Computed values

Crystal & Space group & Case & experiment & Method & Remark & Mean electron effective mass [electron masses] \\
\hline
AlBPSb & P3m1 & - & - & GGA-PBEsol & - & 0.27 \\
Cs$_2$NaYCl$_6$ (cesium sodium yttrium chloride) & #225 & - & - & r²SCAN & - & 1.46 \\
Na$_3$LiBr$_4$ & #221 & - & - & GGA-PBE & - & 0.33 \\
rock-salt RbF & Fm-3m & at 3 GPa & - & GGA-PBE & - & 0.47 \\
ScAlN2 & P-4m2 & -0.75% biaxial strain in the (100) plane & - & DFT-LDA & - & 0.61 \\
calcite-type zinc carbonate & - & - & - & PBE+D4 & - & 0.69 \\
BeZnS$_2$ & #115 & -1.2% uniaxial strain along [100] & - & r²SCAN & - & 0.40 \\
MgZnTe$_2$ & #186 & - & - & GGA-PBE & - & 0.11 \\
YGaN2 & P-4m2 & -1% biaxial strain in the (001) plane & - & DFT-LDA & - & 0.23 \\
ZnTe (zinc telluride) & - & at 0.5 GPa & ZnTe (cubic, F-43m) at ambient pressure: electron mass = 0.122 m_e & DFT-LDA & - & 0.09 \\
CaMg$_2$C$_3$N$_6$ & #12 & - & - & DFT-LDA & - & 0.85 \\
InAlP$_2$ & #156 & -3% biaxial strain in the (0001) plane & - & GGA-PBEsol & - & 0.36 \\
fluorite cadmium fluoride & - & - & electron mass = 0.4 m_e & DFT-LDA & - & 0.37 \\
ZnSe (zinc selenide) & - & +0.75% biaxial strain in the (001) plane & unstrained ZnSe (F-43m): electron mass = 0.13 m_e & AM05 & - & 0.10 \\
ScGaN$_2$ & #156 & - & - & GGA-PBEsol & - & 0.22 \\
GaBNP & #156 & +2.4% biaxial strain in the (0001) plane & - & AM05 & - & 0.24 \\
RbBiS$_2$ & #166 & - & - & DFT-LDA & - & 0.22 \\
LaYO$_3$ (lanthanum yttrium oxide) & #156 & at 6 GPa & - & GGA-PBEsol & - & 0.98 \\
3C-silicon carbide & - & +3% biaxial strain in the (110) plane, other dimensions held & unstrained SiC (zincblende, F-43m): electron mass = 0.31 m_e & SCAN & - & 0.30 \\
BN (boron nitride) & #216 & - & - & PBE+D3 & - & 0.39 \\
delafossite copper aluminum oxide & #166 & - & - & r²SCAN & - & 0.71 \\
cassiterite (tin dioxide) & - & -2.4% biaxial strain in the (001) plane, other dimensions held & unstrained SnO2 (P42/mnm): electron mass = 0.3 m_e (density-of-states) & PBE+rVV10L & - & 0.20 \\
In$_3$BN$_4$ & #166 & - & - & WC & doubtful: the gap is so narrow that the bands may be inverted & 0.10 \\
Ca$_4$S$_3$O & #221 & - & - & GGA-PBEsol & - & 0.41 \\
CdTe (cadmium telluride) & - & at 4 GPa & CdTe (F-43m) at ambient pressure: electron mass = 0.096 m_e (298 K, density-of-states) & r²SCAN+rVV10 & - & 0.10 \\
BGaP2 & R3m & - & - & r²SCAN & - & 0.31 \\
NaTlSe2 & R-3m & - & - & r²SCAN & - & 0.33 \\
ScInN$_2$ & #166 & - & - & r²SCAN & - & 0.72 \\
CaAlSiH & #156 & on the lattice of SrAlSiH & - & rev-vdW-DF2 & - & 0.30 \\
Si$_2$As$_2$O & #36 & - & - & WC & - & 0.38 \\
cubic antiperovskite Ca$_3$NSb & - & +1.6% uniaxial strain along [001] & - & TASK & - & 0.27 \\
Cs2AgSbCl6 double perovskite & Fm-3m & - & - & r²SCAN & - & 0.36 \\